γ-LiAlO2 | r2SCAN meta-GGA | average volume per atom: 10.4 Å³ per atom; vs experimental value: volume 10.43 Å³/atom (345 K, diffraction)
PtHgF6 (space group R-3) | r2SCAN meta-GGA | formation enthalpy: -1.59 eV per atom
monoclinic BaAg2GeS2Te2 (space group C2) | HSE06 hybrid DFT | calculated minimum direct band gap: 1.262 eV
orthorhombic Ca3MgO4 (space group Cmmm), +1.6% uniaxial strain along [001] | HSE06+BSE | index of refraction n at a wavelength of 589 nm accounting for electron-hole attraction: 2.014
MnFe2Ga (space group Fm-3m), on the lattice of MnFe2Si | DFT (PBEsol) | mean NN distance: 2.390 Å | average distance from the Ga site to its 8 nearest neighbors: 2.390 Å
1T-HfTe2 (space group P-3m1), at 1.5 GPa | DFT-LDA (remark: without LO-TO splitting) | highest-frequency Γ mode without LO–TO splitting: 191 cm-1
trigonal Sr2CaO3 (space group P-3m1) | rigid-ion Morse (force field) (remark: without LO-TO splitting) | highest-frequency Γ mode without LO–TO splitting: 506 cm-1
hexagonal TiRhAs (space group P-62m) | MS-PBEl | formation enthalpy: -0.93 eV per atom
tetragonal Cd2SnSiP4 (space group I-42m) | r2SCAN+SOC (remark: doubtful) | hole conductivity effective mass (directional harmonic mean): 0.224 mₑ
Sc5Pd (space group C2/m) | DFT (PBEsol) (remark: without LO-TO splitting) | highest-frequency Γ mode without LO–TO splitting: 237 cm-1
tetragonal BeO (space group P42/mnm), -2% biaxial strain in the (110) plane | Tersoff (force field) | average volume per atom: 7.8 Å³ per atom; vs experimental value: unstrained BeO (P42/mnm): volume 6.97 Å³/atom (diffraction)
AgZn2AlSe4 (space group I-42m) | DFT-LDA | CBM effective mass: 0.10 mₑ